{"formula": "V3CN2", "sg": "C2/m", "xc": "GGA-PBEsol", "formation energy [eV/atom]": -0.97}
{"formula": "Ba-Pb compound BaPb3", "sg": "R-3m", "case": "under uniaxial strain of -2% in the [0001] direction", "xc": "LDA", "computed band gap [eV]": 0.00, "experiment": "unstrained BaPb3 (R-3m): band gap = 0 eV (a metal, no gap)"}
{"formula": "Hf2Zr2C3N", "sg": "R-3m", "case": "(0001) biaxial strain, ε = +1.2%", "xc": "GGA-PBEsol", "lattice constant a [Å]": 3.304, "lattice constant c [Å]": 31.68, "density [g/cm³]": 9.805, "mean distance to the nearest neighbour [Å]": 2.303, "shortest distance from C to its first shell of neighbours [Å]": 2.291, "longest distance from C to its first shell of neighbours [Å]": 2.342}
{"formula": "WN2 (tungsten dinitride)", "sg": "P-6m2", "case": "under uniaxial strain of +1% in the [1-100] direction", "xc": "r²SCAN", "volume [Å³/atom]": 9.6, "experiment": "unstrained WN2 (R-3m): volume = 13.18 Å³/atom (diffraction)"}
{"formula": "Al4PAs2Sb", "sg": "Pm", "case": "+2.4% strain along [001], no Poisson relaxation", "xc": "GGA-PBEsol", "remark": "doubtful", "hole mass (harmonic mean over directions) [m_e]": 0.370}
{"formula": "Sb2Te3 (antimony telluride)", "sg": "Pnma", "xc": "MACE-MPA-0+D3(BJ) (machine-learned potential)", "volume [Å³/atom]": 32.4, "experiment": "Sb2Te3 (R-3m): volume = 31.24 Å³/atom (diffraction)"}
{"formula": "ordered Mg0.5Hg0.5Cl2", "sg": "P-4m2", "xc": "r²SCAN+D4", "volume [Å³/atom]": 26.8}
{"formula": "Ti2NF2Cl", "sg": "Pmmm", "xc": "GGA-PBEsol", "density of states within about 0.2 eV of the Fermi level [states/eV per atom]": 0.420}
{"formula": "ordered HgS0.5Se0.5", "sg": "P3m1", "xc": "GGA-PBEsol", "volume [Å³/atom]": 27.2}
{"formula": "B3NP2", "sg": "P3m1", "case": "under uniaxial strain of +1.5% in the [11-20] direction", "xc": "GFN1-xTB (tight binding)", "energy relative to the unstrained cell [meV/atom]": 2.327, "uniaxial stress, positive in tension [GPa]": 4.921}
{"formula": "hafnium zirconium aluminum germanide (Hf3Zr3AlGe)", "sg": "R-3", "case": "using the Hf3Zr3AlSn cell parameters", "xc": "GGA-PBEsol", "density of states within about 0.4 eV of the Fermi level [states/eV per atom]": 1.142}
{"formula": "V3PdCd8", "sg": "P4/mmm", "xc": "GGA-PBE", "remark": "not the ground state", "density [g/cm³]": 8.258, "mean distance to the nearest neighbour [Å]": 2.975, "lattice constant a [Å]": 4.280, "lattice constant c [Å]": 12.72, "mean distance from the Cd site to its 12 nearest neighbours [Å]": 3.025}
{"formula": "Ti2Sn", "sg": "P63/mmc", "xc": "LDA", "remark": "doubtful", "density of states within about 0.2 eV of the Fermi level [states/eV per atom]": 0.636}
{"formula": "Sn3P2S3", "sg": "P-62m", "xc": "GGA-PBEsol", "formation energy [eV/atom]": 0.17}
{"formula": "GaAlNAs", "sg": "P3m1", "case": "(0001) biaxial strain, ε = +1%", "xc": "SevenNet-l3i5 (machine-learned potential)", "energy relative to the unstrained cell [meV/atom]": 1.200, "mean in-plane stress, positive in tension [GPa]": 1.118}
{"formula": "Zr2InC MAX phase", "sg": "P63/mmc", "case": "-1% uniaxial strain along [0001]", "xc": "GGA-PBEsol", "computed band gap [eV]": 0.00}
{"formula": "Cu2InGaO4", "sg": "P-3m1", "case": "+2% uniaxial strain along [0001]", "xc": "MACE-MPA-0 (machine-learned potential)", "volume [Å³/atom]": 13.0}
{"formula": "Ru-Cu-Al compound RuCuAl2", "sg": "P4/mmm", "xc": "r²SCAN", "density of states within about 0.2 eV of the Fermi level [states/eV per atom]": 0.278, "mean Fermi velocity [10⁵ m/s]": 7.110}
{"formula": "ordered V3Sn0.5Ge0.5", "sg": "Pm-3", "case": "(001) biaxial strain, ε = -3%", "xc": "GGA-PBE", "density of states within about 0.2 eV of the Fermi level [states/eV per atom]": 1.208, "energy relative to the unstrained cell [meV/atom]": 22.73, "mean in-plane stress, positive in tension [GPa]": -9.732}
{"formula": "Ni-Ag-Cu-Sn compound Ni4AgCuSn2", "sg": "R-3m", "xc": "MACE-MPA-0 (machine-learned potential)", "volume [Å³/atom]": 14.1}
{"formula": "MgCd2SeTe2", "sg": "P3m1", "case": "-0.8% uniaxial strain along [1-100]", "xc": "PET-OMat-S (machine-learned potential)", "energy relative to the unstrained cell [meV/atom]": 0.273, "uniaxial stress, positive in tension [GPa]": -0.320}
{"formula": "1T-tin disulfide", "case": "under uniaxial strain of -0.5% in the [1-100] direction", "xc": "PBE+D3(BJ)", "lowest optical phonon at the zone centre (negative if imaginary) [cm⁻¹]": 198.8}
{"formula": "Pb2CaMoO6", "sg": "Fm-3m", "xc": "SCAN", "remark": "doubtful", "hole mass (harmonic mean over directions) [m_e]": 1.883}
{"formula": "TaWMoP3", "sg": "Amm2", "case": "-1.2% uniaxial strain along [100]", "xc": "GGA-PBEsol", "density of states within about 0.2 eV of the Fermi level [states/eV per atom]": 0.409, "energy relative to the unstrained cell [meV/atom]": 2.272, "uniaxial stress, positive in tension [GPa]": -4.300}
{"formula": "SbCrN", "sg": "P4/nmm", "xc": "rSCAN", "computed band gap [eV]": 0.00}
{"formula": "SrCaO2", "sg": "Pnma", "xc": "rigid-ion Morse (force field)", "remark": "without LO-TO splitting", "highest zone-center phonon [cm-1]": 637}
{"formula": "hafnium niobium molybdenum silicide (Hf2NbMoSi4)", "sg": "Pmmm", "xc": "PET-OMAD-S (machine-learned potential)", "remark": "without LO-TO splitting", "highest zone-center phonon [cm-1]": 372}
{"formula": "cobalt nickel silicide (CoNiSi2)", "sg": "P2_1", "case": "under uniaxial strain of -2.4% in the [100] direction", "xc": "GGA-PBE", "density of states within about 0.2 eV of the Fermi level [states/eV per atom]": 0.395}
{"formula": "Co3Pt2Ni3", "sg": "P4mm", "xc": "PET-OMat-S (machine-learned potential)", "remark": "without LO-TO splitting", "highest zone-center phonon [cm-1]": 239}
{"formula": "HfZrSn2S8", "sg": "Pm", "case": "+2% biaxial strain in the (001) plane", "xc": "PET-OMAD-S+D3(BJ) (machine-learned potential)", "energy relative to the unstrained cell [meV/atom]": 5.368, "mean in-plane stress, positive in tension [GPa]": 1.967}
{"formula": "copper nickel niobium oxide (CuNiNbO4)", "sg": "P4_122", "xc": "PBE+U", "magnetic moment [μB/atom]": 0.29}
{"formula": "MoS2 (molybdenum disulfide)", "case": "free-standing 2D crystal, +0.5% in-plane biaxial strain", "xc": "GFN1-xTB (tight binding)", "energy relative to the unstrained cell [meV/atom]": 0.529, "mean in-plane stress, positive in tension [N/m]": 0.537}